Simulation summary

Calculations on KMgCoH₆ in P312, no. 149 with r²SCAN yield a gap slope with pressure of 20.8 meV/GPa, a calculated gap slope with log volume of -0.68 eV, a calculated least direct gap slope with log volume of -0.72 eV and a hydrostatic bulk modulus of 32.6 GPa.
With r²SCAN, we obtain for BaFe₂Se₄ in I4/m, no. 87 a gap slope with pressure of -46.7 meV/GPa, a calculated gap slope with log volume of 1.27 eV, a calculated least direct gap slope with log volume of 1.65 eV, a log moment slope with log volume of 0.33 and a hydrostatic bulk modulus of 27.1 GPa.
Calculations on Hg2GeSe4 in I-4 with r2SCAN+rVV10 yield a gap slope with pressure of 4.2 meV/GPa, a calculated gap slope with log volume of -0.16 eV, a calculated least direct gap slope with log volume of -0.16 eV and a hydrostatic bulk modulus of 38.1 GPa.
With r²SCAN, we obtain for Bi₃SnO₇ in C222₁, no. 20 a gap slope with pressure of 1.5 meV/GPa, a calculated gap slope with log volume of -0.19 eV, a calculated least direct gap slope with log volume of -0.30 eV, a log moment slope with log volume of 0.64 and a hydrostatic bulk modulus of 126 GPa.
With r2SCAN+U, we obtain for YMnO3 in P63cm a gap slope with pressure of 11.0 meV/GPa, a calculated gap slope with log volume of -1.78 eV, a calculated least direct gap slope with log volume of -1.78 eV, a log moment slope with log volume of 0.29 and a hydrostatic bulk modulus of 162 GPa.
Calculations on Ba₃ScAs₃ in P2₁/c, no. 14 with r2SCAN+rVV10 yield a gap slope with pressure of -14.6 meV/GPa, a calculated gap slope with log volume of 0.50 eV, a calculated least direct gap slope with log volume of 1.23 eV and a hydrostatic bulk modulus of 34.5 GPa.
Calculations on Cs₃LaY₂S₆ in C2/m, no. 12 with r2SCAN+rVV10 yield a gap slope with pressure of -35.9 meV/GPa, a calculated gap slope with log volume of 1.63 eV, a calculated least direct gap slope with log volume of 1.04 eV and a hydrostatic bulk modulus of 45.3 GPa.
Calculations on Cr4O3F9 in P1 with r2SCAN+U yield a gap slope with pressure of -21.2 meV/GPa, a calculated gap slope with log volume of 0.97 eV, a calculated least direct gap slope with log volume of 0.66 eV, a log moment slope with log volume of 0.00 and a hydrostatic bulk modulus of 45.6 GPa.
Calculations on P3TeO9 in Cc with r²SCAN yield a gap slope with pressure of 29.5 meV/GPa, a calculated gap slope with log volume of -0.67 eV, a log moment slope with log volume of 0.05 and a hydrostatic bulk modulus of 22.8 GPa.
Calculations on orthorhombic lithium hexafluoroferrate with r2SCAN+U yield a gap slope with pressure of -10.9 meV/GPa, a calculated gap slope with log volume of 0.66 eV, a calculated least direct gap slope with log volume of -0.86 eV, a log moment slope with log volume of 0.00 and a hydrostatic bulk modulus of 60.2 GPa.
With r2SCAN+rVV10, we obtain for beta-InSe in P63/mmc a gap slope with pressure of 0.6 meV/GPa, a calculated gap slope with log volume of -0.02 eV, a calculated least direct gap slope with log volume of -0.02 eV and a hydrostatic bulk modulus of 26.0 GPa. When InSe (3-layer polytype, R3m) is measured, the bulk modulus is 35 GPa (ultrasonic measurement).
Calculations on BaFe(CO₃)₂ in P1̄, no. 2 with r2SCAN+U yield a gap slope with pressure of -39.2 meV/GPa, a calculated gap slope with log volume of 2.51 eV, a log moment slope with log volume of 0.02 and a hydrostatic bulk modulus of 63.9 GPa.
With r²SCAN, we obtain for Cu₃RhF₉ in Cc, no. 9 a gap slope with pressure of -29.1 meV/GPa, a calculated gap slope with log volume of 0.97 eV, a calculated least direct gap slope with log volume of 1.13 eV, a log moment slope with log volume of 0.08 and a hydrostatic bulk modulus of 33.4 GPa.
Calculations on K₂Na₂Sm₄Nb₂O₁₃ in C2/c, no. 15 with r²SCAN (remark: 4f levels left out) yield a gap slope with pressure of 14.6 meV/GPa, a calculated gap slope with log volume of -1.31 eV, a calculated least direct gap slope with log volume of -1.27 eV and a hydrostatic bulk modulus of 89.9 GPa.
Calculations on Sc₂VO₅ in C2, no. 5 with r2SCAN+U yield a gap slope with pressure of -8.5 meV/GPa, a calculated gap slope with log volume of 1.55 eV, a calculated least direct gap slope with log volume of 1.81 eV, a log moment slope with log volume of 0.30 and a hydrostatic bulk modulus of 183 GPa.
With r2SCAN+U, we obtain for AlWO₄ in C2/m, no. 12 a gap slope with pressure of 3.9 meV/GPa, a calculated gap slope with log volume of -1.03 eV, a calculated least direct gap slope with log volume of -0.77 eV and a hydrostatic bulk modulus of 263 GPa.
With r²SCAN, we obtain for LiSr2CoN2 in P42/mnm a gap slope with pressure of -3.3 meV/GPa, a calculated gap slope with log volume of 0.23 eV, a log moment slope with log volume of 0.30 and a hydrostatic bulk modulus of 69.7 GPa.
Calculations on K₂MoO₂S₂ (potassium dithiomolybdate) in C2/c, no. 15 with r2SCAN+rVV10 yield a gap slope with pressure of -110 meV/GPa, a calculated gap slope with log volume of 2.22 eV, a calculated least direct gap slope with log volume of 1.22 eV and a hydrostatic bulk modulus of 20.1 GPa.
Calculations on MgS in R3m with r²SCAN yield a gap slope with pressure of 87.9 meV/GPa, a calculated gap slope with log volume of -5.27 eV, a calculated least direct gap slope with log volume of -5.27 eV and a hydrostatic bulk modulus of 59.9 GPa. In the lab, MgS (Fm-3m) shows a bulk modulus of 78.9 GPa.
Calculations on Ba₂MgBiSb in Cmc2₁, no. 36 with r2SCAN+rVV10 yield a gap slope with pressure of -45.6 meV/GPa, a calculated gap slope with log volume of 1.37 eV, a calculated least direct gap slope with log volume of -1.69 eV and a hydrostatic bulk modulus of 30.0 GPa.
With r2SCAN+rVV10, we obtain for rhombohedral trimethylindium (C₃H₉In) a gap slope with pressure of -16.1 meV/GPa, a calculated gap slope with log volume of 0.15 eV, a calculated least direct gap slope with log volume of -0.05 eV and a hydrostatic bulk modulus of 9.2 GPa.
With r2SCAN+rVV10, we obtain for W₃MoTe₂Se₆ in P6̄m2, no. 187 a gap slope with pressure of 54.2 meV/GPa, a calculated gap slope with log volume of -2.08 eV, a calculated least direct gap slope with log volume of -2.08 eV and a hydrostatic bulk modulus of 38.3 GPa.
Calculations on Hg₂Ni₂SF₆ in Fd3̄m, no. 227 with r2SCAN+U yield a gap slope with pressure of 45.9 meV/GPa, a calculated gap slope with log volume of -4.79 eV, a calculated least direct gap slope with log volume of -4.79 eV, a log moment slope with log volume of 0.02 and a hydrostatic bulk modulus of 104 GPa.
With r²SCAN, we obtain for BaMg(CO₃)₂ (barium magnesium carbonate) in R3̄m, no. 166 a gap slope with pressure of 12.0 meV/GPa, a calculated gap slope with log volume of -0.88 eV, a calculated least direct gap slope with log volume of -1.46 eV and a hydrostatic bulk modulus of 73.9 GPa. Experimentally, BaMg(CO3)2 (R-3c) has a bulk modulus of 66.2 GPa (single crystal, single-crystal X-ray diffraction in a diamond-anvil cell).